hexagonal Mn₅Si₃ by WC => total magnetic moment per atom 1.5 μB/atom
ordered ZnS₀.₅Se₀.₅ (P-4m2) by PBEsol => mass per unit volume 4.840 g/cm^3, average nearest-neighbour interatomic distance 2.359 Å, a 3.886 Å, c lattice constant 5.494 Å, closest interatomic contact involving zinc 2.338 Å
ZrGeSi (Fdd2), at 1.5 GPa by LDA => calculated E_g 0.0 eV
Nb (Fm-3m) by PET-OMat-S (machine-learned potential) => volume per atom 19 Å^3/atom; vs measured: Nb (Im-3m): volume = 17.98 Å³/atom (diffraction)
ordered SrHf₀.₅Zr₀.₅O₃ (P4/mmm) by PBE => volume per atom 14 Å^3/atom
Li4MnTeO6 (C2) by PBE+U => a 5.343 Å, cell parameter along the b axis 9.227 Å, c lattice constant 5.230 Å, lattice parameter β (conventional cell) 110.4 degrees
calcium fluoride (P4₂/mnm) by vdW-DF => total energy with respect to the Pnma structure 34.87 meV per atom
chromium oxybromide, freestanding sheet by HSEsol => ionization energy 7.0 eV
Hf2Ag (I4/mmm) by optB86b-vdW => DOS within ~0.2 eV of E_F 0.421 states/eV per atom, mean Fermi speed 4.629 10⁵ m/s
InSb-IV (Cmcm), +1.6% uniaxial strain along [001] by PBEsol => longest center-to-vertex distance in the Sb coordination polyhedron 3.726 Å, avg. transverse strain ε_T -0.252 %
ordered Hf₀.₈Zr₀.₂C (R-3m), (0001)-plane biaxial strain: -1% by PBE => out-of-plane strain normal to (0001) 0.533 %
GeSc₂Te₄ (Cmme) by RPBE (remark: doubtful: it includes the strain energy of another functional's geometry) => configurational energy (I-4m2 ordering taken as zero) 7.399 meV per atom
HgZnS2 (Cm), -0.8% biaxial strain in the (001) plane by Stillinger-Weber (force field) => volume per atom 22 Å^3/atom
Ti₅Ge₃ (P6₃/mcm), (0001)-plane biaxial strain: +2% by PBEsol => out-of-plane strain normal to (0001) -0.737 %
SrGeTeS6 (P312) by LDA (remark: doubtful: it includes the strain energy of another functional's geometry) => ΔE_f -0.5 eV atom⁻¹
ScTaInC (P3m1), ordered, space group P3m1, 33% unlike pairs by SevenNet-l3i5 (machine-learned potential) => Voigt–Reuss–Hill shear modulus 60.01 GPa, polycrystalline Young's modulus (Hill) 155.4 GPa, highest Γ-point phonon frequency of the simulation cell 558.5 cm-1, configurational energy (P-6m2 ordering taken as zero) 0.753 meV per atom, Hill-averaged Poisson ratio 0.294, isotropic aggregate V_P 4.864 km s⁻¹
LaSc2BO6 (R32) by PBE => a 5.284 Å, c lattice constant 15.21 Å, mass per unit volume 4.546 g/cm^3, average nearest-neighbour interatomic distance 1.804 Å
Ti3W3C5 (Cm), +2.4% biaxial strain in the (001) plane by PBEsol => a 5.382 Å, cell parameter along the b axis 9.307 Å, c lattice constant 5.229 Å, mass per unit volume 10.20 g/cm^3, average nearest-neighbour interatomic distance 2.071 Å, smallest first-neighbour distance of carbon 2.024 Å
ordered Cs₀.₅Rb₀.₅Cl₄ (Pc), (100) in-plane biaxial strain of +1.5%, no out-of-plane cell relaxation by PBE (remark: doubtful) => smallest first-neighbour distance of cesium 3.517 Å
Co₂Ni₂Cu (R3m), (0001)-plane biaxial strain: +0.75% by PBE => DOS within ~0.2 eV of E_F 1.038 states/eV per atom, near-E_F spin polarization -68.18 %, largest on-site spin moment 1.651 Bohr magnetons
orthorhombic-I hafnium oxide, (001)-plane biaxial strain: -0.8% by CHGNet 0.3.0 (machine-learned potential) => volume per atom 12 Å^3/atom; vs measured: unstrained HfO2 (Pbca): volume = 11.04 Å³/atom (diffraction)
Ta₄C₅ (I4/m), (001)-plane biaxial strain: +2% by PW91 => DOS within ~0.2 eV of E_F 0.355 states/eV per atom
ZrTiTaN₃ (P-3m1), ordered, space group P-3m1, 0% unlike pairs by PBEsol => volume per atom 11 Å^3/atom
Zr2HfO6 (Immm) by SevenNet-l3i5 (machine-learned potential) => ΔE_f -3.3 eV atom⁻¹